Computed values

r2SCAN-L gives PtIrCu2Al2 (Fmm2, no. 42) a cell volume per atom of 14.8 Å^3/atom.

PET-OMat-S (machine-learned potential) predicts that InGaB2P4 (C2, no. 5) (C2 ordering) has a cell volume per atom of 17.0 Å^3/atom.

HSE06 gives Pb2Cd4SSe5 (P3m1) a cell volume per atom of 31.4 Å^3/atom.

PET-MAD-S 1.6 (machine-learned potential) gives Ti3Mo4 (I4/mmm, no. 139) (ε_biax = +0.8% in the (001) plane) a cell volume per atom of 16.3 Å^3/atom.

PET-OMAD-S (machine-learned potential) predicts that Ca3Au2AgIn3 (P-62m, no. 189) has a cell volume per atom of 23.1 Å^3/atom.

PBE gives DyFe3Al2 (P6/mmm, no. 191) a cell volume per atom of 15.5 Å^3/atom.

PBEsol gives NaZrPO5 (C2/c, no. 15) (ε_biax = +1.2% in the (001) plane) a cell volume per atom of 13.0 Å^3/atom.

r2SCAN+rVV10 predicts that Y4Cu2ZnGa (R-3m, no. 166) has a cell volume per atom of 21.6 Å^3/atom.

LDA gives Pb2Sb2S3Po2 (P-3m1, no. 164) a cell volume per atom of 27.5 Å^3/atom.

r2SCAN gives Ga2In2Te5Se (P1, no. 1) a cell volume per atom of 33.3 Å^3/atom.

r2SCAN predicts that Ni2Cu3 (Immm) has a cell volume per atom of 11.0 Å^3/atom.

SOGGA gives CoPt7 (I4/mmm, no. 139) (ε_biax = +1.6% in the (001) plane) a cell volume per atom of 14.6 Å^3/atom.

SevenNet-0 (machine-learned potential) gives Hg3ZnS2Te2 (P3m1, no. 156) a cell volume per atom of 30.1 Å^3/atom.

PET-OMAD-S+D3(BJ) (machine-learned potential) predicts that LaInHgS3 (Cmcm) (-1% uniaxial strain along [100]) has a cell volume per atom of 25.3 Å^3/atom.

PBEsol gives double perovskite barium zinc tungstate a cell volume per atom of 13.3 Å^3/atom. As measured, it has a volume of 13.37 Å³/atom (diffraction).

HSE06+D3 gives Ga7AlTe2Se6 (P3m1, no. 156) (at p = 4 GPa) a cell volume per atom of 23.6 Å^3/atom.

LDA gives CaLaAg2Pb2 (P-3m1, no. 164) a cell volume per atom of 24.6 Å^3/atom.

r2SCAN predicts that Mn5Pd (P-3m1, no. 164) (remark: doubtful) has a cell volume per atom of 11.3 Å^3/atom.

MS0 predicts that Rb2NaZnF6 (Fm-3m, no. 225) has a cell volume per atom of 15.1 Å^3/atom.

r2SCAN predicts that FeIn12 (Im-3, no. 204) has a cell volume per atom of 24.5 Å^3/atom.

r2SCAN predicts that KMg4PAs2 (P4/mmm, no. 123) has a cell volume per atom of 24.7 Å^3/atom.

r2SCAN+SOC predicts that Zr3O (R-3c) (+2.25% uniaxial strain along [11-20]) has a cell volume per atom of 18.1 Å^3/atom. In the lab, unstrained Zr3O (R-3c) shows a volume of 17.83 Å³/atom (diffraction).

PBEsol predicts that Ag3BiSe4 (Amm2, no. 38) has a cell volume per atom of 25.3 Å^3/atom.

MACE-MPA-0 (machine-learned potential) predicts that Co3NiAl2 (Cm, no. 8) (ε_biax = -0.8% in the (100) plane) has a cell volume per atom of 11.6 Å^3/atom.

r2SCAN predicts that CaCd3Se2Te2 (P3m1, no. 156) has a cell volume per atom of 33.9 Å^3/atom.

GFN1-xTB (tight binding) predicts that Ti2SnPtS8 (P3m1, no. 156) (remark: doubtful: it relaxed to a cell whose proportions differ from the given one's by over 8%) has a cell volume per atom of 17.1 Å^3/atom.

MACE-MPA-0 (machine-learned potential) predicts that strontium orthovanadate (R-3m, no. 166) (uniaxial [1-100] strain of +0.75%) has a cell volume per atom of 14.8 Å^3/atom. In experiments on unstrained Sr3V2O8 (R-3m), the volume is 14.10 Å³/atom (diffraction).

r2SCAN+D3(BJ) predicts that C20Cl14N4 (P-1, no. 2) (at p = 3 GPa) has a cell volume per atom of 14.6 Å^3/atom.

PET-OMAD-S (machine-learned potential) predicts that Sc2ZrPd (P4/mmm, no. 123) (ε_biax = +1% in the (001) plane) has a cell volume per atom of 20.1 Å^3/atom.

r2SCAN0 predicts that WZ indium arsenide has a cell volume per atom of 27.8 Å^3/atom. Experimentally, InAs (F-43m) has a volume of 27.79 Å³/atom (diffraction).

MACE-MPA-0 (machine-learned potential) gives AgNiS2 (P63/mmc, no. 194) a cell volume per atom of 17.9 Å^3/atom.

SevenNet-0 (machine-learned potential) predicts that Fe11Si (Cmmm, no. 65) (at p = 9 GPa) has a cell volume per atom of 10.9 Å^3/atom.